Computed values

Formula  Symmetry  Case  Theory  Remark  Result  lab value
Au1 Pd2 Pt1  P4/mmm  -  GGA-PBEsol  -  lowest Γ-point phonon frequency excluding acoustic modes (imaginary reported as negative) 76.57 cm^-1  -
full-Heusler FeCo$_{2}$Ga  -  (001)-plane biaxial strain: -0.8%  mBEEF  -  electronic density of states near the Fermi level (within about 0.2 eV) 0.309 states/eV per atom; Fermi-surface average of v$_{F}$ 5.611 10⁵ m/s; spin polarization around the Fermi energy 26.59 %; largest local spin magnetic moment μ$_{spin}$ 2.859 Bohr magnetons; E$_{strained}$ − E$_{unstrained}$ 1.523 meV per atom; half-trace of the in-plane stress tensor (compression negative) -2.437 GPa  -
Pt3AgIn2  P4/mmm  -  WC  -  calculated E$_{gap}$ 0.00 eV  -
Fe1 Mn4 Ni4 Pt1  P4/m  -  GGA-PBEsol  doubtful  MCA energy (positive for easy-axis anisotropy) -0.225 meV per atom; magnetocrystalline anisotropy energy density (positive for an easy axis) -2.960 MJ/m³  -
Ba1 Ge3 Te4  Pm  +1.5% biaxial (100) strain at constant perpendicular cell length  GGA-PBEsol  doubtful: it relaxed to a cell whose proportions differ from the given one's by over 8%  calculated direct band gap 0.659 eV  -
Hg1 S4 Sn1 Tl2  C2  at the lattice parameters of Cs$_{2}$HgSnS$_{4}$  rSCAN  doubtful  harmonic mean of the directional hole effective masses 1.030 m₀  -
Fe3 O9 Sc1 Sr2  P-3m1  -  HSE  -  calculated E$_{gap}$ 0.00 eV  -
CsCl-type MgY  -  -  TPSS  -  formation energy from the elements -0.11 eV per atom  formation enthalpy -25.3 kJ/mol, or -0.131 eV per atom (by calorimetry)
Tl2O  -  sheet  optB88-vdW  -  valence band maximum below the vacuum level 4.78 eV  -
As1 Ge1 Se1  Pnna  uniaxial [100] strain of +3%  r2SCAN+D3(BJ)  -  a-axis lattice constant 5.235 Å; lattice constant b 10.04 Å; unit-cell edge length c 11.76 Å; volumetric mass density 4.869 g/cm^3; mean nearest-neighbour distance 2.395 Å; shortest Se nearest-neighbour distance 2.363 Å  As1 Ge1 Se1 (Pnna): a = 5.062, b = 10.117, c = 11.687 Å (diffraction, on the paper's own axes); unstrained As1 Ge1 Se1 (Pnna): density 5.03 g/cm³ (X-ray density, X-ray diffraction)
monoclinic benzene (C$_{6}$H$_{6}$)  -  +3% biaxial (001) strain at constant perpendicular cell length  HSE06+BSE  -  E$_{b}$^exc of the direct-exciton ground state 2.382 eV; refractive index at λ = 589 nm from the Bethe–Salpeter equation 1.844  -
PtSbS  P213  at 4 GPa  r²SCAN  -  electronic density of states near the Fermi level (within about 0.4 eV) 0.396 states/eV per atom  -